DFT results

Compound  Space group  Case  lab value  Functional  Remark  Result
GaSbSTe2  Pm  -  -  r²SCAN  doubtful  density of states within about 0.2 eV of the Fermi level 0.083 states/eV per atom
hcp Au  P63/mmc  +1% biaxial strain in the (11-20) plane, other dimensions held  -  SevenNet-l3i5 (machine-learned potential)  without LO-TO splitting  highest zone-center phonon frequency 98 cm⁻¹
WTi3Si4  Pmm2  -  -  PBEsol  -  formation energy -0.47 eV per atom
zinc-blende GaSb  F-43m  +1% uniaxial strain along [111]  -  PBEsol  -  volume 28.8 Å³ per atom
HfTe2  P-3m1  -  a = 3.951, c = 6.658 Å  PBE+D3(BJ)  -  density 8.407 g/cm³; mean distance to the nearest neighbour 2.870 Å; lattice constant a 3.883 Å; lattice constant c 6.561 Å; mean distance from the Te site to its 3 nearest neighbours 2.870 Å
W2ReO9  Cmmm  -  -  LDA  -  lowest optical phonon at the zone centre (negative if imaginary) 30.18 cm⁻¹
GePb5  P3m1  -  -  LDA  doubtful: it includes the strain energy of another functional's geometry  formation energy 0.31 eV per atom
clinopyroxene MgGeO3  C2/c  +4.5% uniaxial strain along [001]  -  PBE  -  hole mass (harmonic mean over directions) 2.232 m_e; energy relative to the unstrained cell 13.16 meV/atom; uniaxial stress, positive in tension 8.542 GPa
titanite (CaTiSiO5)  C2/c  (100) biaxial strain, ε_∥ = +4.5%, ε_⊥ = 0  -  rigid-ion Morse (force field)  -  energy relative to the unstrained cell 47.05 meV/atom; mean in-plane stress, positive in tension 12.69 GPa
ScHS2  Cmc21  -  -  LDA  -  theoretical smallest direct gap 1.485 eV
MoSTe  -  sheet, -1% uniaxial strain along a shortest lattice vector  -  PBE  doubtful  ionization potential 5.84 eV
AgH2N  P4_2/ncm  -  -  PBE  doubtful: it includes the strain energy of another functional's geometry  formation energy 0.26 eV per atom
AuSn3  Fm-3m  -  -  PBE  -  lowest optical phonon at the zone centre (negative if imaginary) 42.65 cm⁻¹
TaNb3P4  C2  uniaxial [100] strain of +2.25%  -  r²SCAN  -  volume 16.1 Å³ per atom
PbSi9  C2  -  -  PBEsol  -  volume 16.6 Å³ per atom
NdGeSi  Imma  -1.5% isotropic strain within the (001) plane  -  PET-OMat-S (machine-learned potential)  doubtful: it relaxed to a cell whose proportions differ from the given one's by over 8%  energy relative to the unstrained cell 2.519 meV/atom; mean in-plane stress, positive in tension -1.337 GPa
KLaCrO3  C2  (001) biaxial strain, ε_∥ = +2.4%, ε_⊥ = 0  -  PBEsol  -  largest spin moment on one atom 2.533 μB; energy relative to the unstrained cell 11.54 meV/atom; mean in-plane stress, positive in tension 4.985 GPa
SnSi3O8  Pmmm  -  -  BLYP  -  mean electron effective mass 0.39 electron masses
GeHfO4  P-42_1m  -  -  MACE-MPA-0 (machine-learned potential)  -  formation energy -2.67 eV per atom
HfZr  Pm-3m  -  -  PBE  -  formation energy 0.14 eV per atom
Ru2Ga  Cmmm  -  -  MACE-MPA-0 (machine-learned potential)  -  volume 14.5 Å³ per atom
Al2TaNbO8  Immm  -  -  PBE  -  formation energy -2.82 eV per atom
HfZr3O8  P1  (001) biaxial strain, ε_∥ = -4.5%, ε_⊥ = 0  -  HSE06@PBE  -  theoretical band gap 6.14 eV
Sr2Mn2O5  P4/mmm  ferromagnetically ordered  Sr2Mn2O5 (Pbam): volume 12.58 Å³/atom (diffraction)  LDA  -  volume 11.8 Å³ per atom
SnS2  -  ultrathin sheet  -  PBEsol  -  ionization potential 6.73 eV
Sc3InAlN5  Cm  -  -  PBEsol  -  bulk modulus 209 GPa
LaMnFe  Imma  -  -  PBE  -  net magnetic moment 1.35 μB per atom
Y6ScInN8  P2/m  -  -  optB88-vdW  -  hole mass (harmonic mean over directions) 0.441 m_e
CaFeF4  I4/mcm  -  -  PBE+U  -  formation energy -3.38 eV per atom
In2GaSb3  P3m1  -  -  MACE-MPA-0 (machine-learned potential)  without LO-TO splitting  highest zone-center phonon frequency 191 cm⁻¹
TiSi2C2Sn  P3m1  at 8 GPa  -  rSCAN  -  density of states within about 0.2 eV of the Fermi level 0.336 states/eV per atom; largest spin moment on one atom 0.247 μB
TaSbSe5  I4mm  -  -  LAK  -  density of states within about 0.2 eV of the Fermi level 0.422 states/eV per atom